Q: What does HSE give for intermetallic YTiPt₆ in No. 123?
A: The atomic volume is 16.0 Å3/atom.

Q: What does r²SCAN give for ordered SnS₀.₂₅Se₀.₂₅Te₀.₅ in No. 123?
A: The atomic volume is 29.3 Å3/atom.

Task: estimate the TPSS result for V4MnIr5 in P4/mmm (remark: doubtful).
Answer: atomic volume 13.7 Å3/atom

Task: estimate the PET-OMat-S (machine-learned potential) result for ordered Ga₀.₅Al₀.₅BAs₂ in No. 46.
Answer: atomic volume 18.7 Å3/atom

Q: What does SevenNet-0 (machine-learned potential) give for SrSbVO5 in P-1?
A: The atomic volume is 16.4 Å3/atom.

Task: estimate the PBEsol+D3(BJ) result for Ga2Al4Sb3As3 in P3m1.
Answer: atomic volume 25.5 Å3/atom

Task: estimate the optB88-vdW result for CH₃Cl in No. 36 (at 1.5 GPa).
Answer: atomic volume 10.3 Å3/atom

Task: estimate the HSE result for intermetallic Sr₅Ag in No. 123 (+1% (100) biaxial strain).
Answer: atomic volume 48.5 Å3/atom

Task: estimate the r²SCAN result for In2Ti2Al3Sb7 in R3m.
Answer: atomic volume 29.9 Å3/atom

Task: estimate the r²SCAN result for cesium potassium hafnium sulfide (Cs₂K₂HfS₄) in No. 21.
Answer: atomic volume 45.0 Å3/atom

Task: estimate the GGA-PBEsol result for strontium ruthenium sulfide (Sr₃RuS₆) in No. 167.
Answer: atomic volume 21.2 Å3/atom

Q: What does PET-MAD-S 1.6 (machine-learned potential) give for Ga₄AlN₂As₃ in No. 160 (+2% (0001) biaxial strain)?
A: The atomic volume is 18.2 Å3/atom.

Task: estimate the r²SCAN result for calcium lutetium copper sulfide (CaLuCuS₃) in No. 63.
Answer: atomic volume 20.0 Å3/atom

Q: What does PET-OMAD-S+D3(BJ) (machine-learned potential) give for Sc₂S₂Se in No. 160?
A: The atomic volume is 20.0 Å3/atom.

Task: estimate the r2SCAN+D3(BJ) result for HfS₂Br₂ in No. 12.
Answer: atomic volume 25.8 Å3/atom

Task: estimate the PET-OMat-S (machine-learned potential) result for intermetallic Mo₂IrPt₅ in No. 38 (-1% (001) biaxial strain).
Answer: atomic volume 15.2 Å3/atom

Task: estimate the MACE-MPA-0 (machine-learned potential) result for ZnTiGeO₅ in No. 15.
Answer: atomic volume 12.6 Å3/atom

Q: What does r²SCAN give for RbSbV₂O₆ in No. 121 (at 9 GPa)?
A: The atomic volume is 10.9 Å3/atom.

Q: What does r²SCAN give for PtIrGeSi in No. 6?
A: The atomic volume is 15.3 Å3/atom.

Q: What does r²SCAN give for intermetallic Ba₂Li₆In in No. 164?
A: The atomic volume is 29.4 Å3/atom.

Task: estimate the r²SCAN result for Ga₃B₃P₂Sb₄ in No. 8.
Answer: atomic volume 20.2 Å3/atom

Q: What does PET-OMat-S (machine-learned potential) give for lanthanum manganese platinum germanide (LaMnPtGe₂) in No. 119 (-1% (001) biaxial strain)?
A: The atomic volume is 19.3 Å3/atom.

Task: estimate the PET-MAD-S 1.6+D3(BJ) (machine-learned potential) result for MoF6 in P-31m (at 1.5 GPa).
Answer: atomic volume 12.6 Å3/atom
In experiments on MoF6 (Pnma) at ambient pressure, the volume is 14.21 Å³/atom (diffraction).

Task: estimate the SevenNet-l3i5 (machine-learned potential) result for intermetallic Ti₂FeCo in No. 123.
Answer: atomic volume 13.0 Å3/atom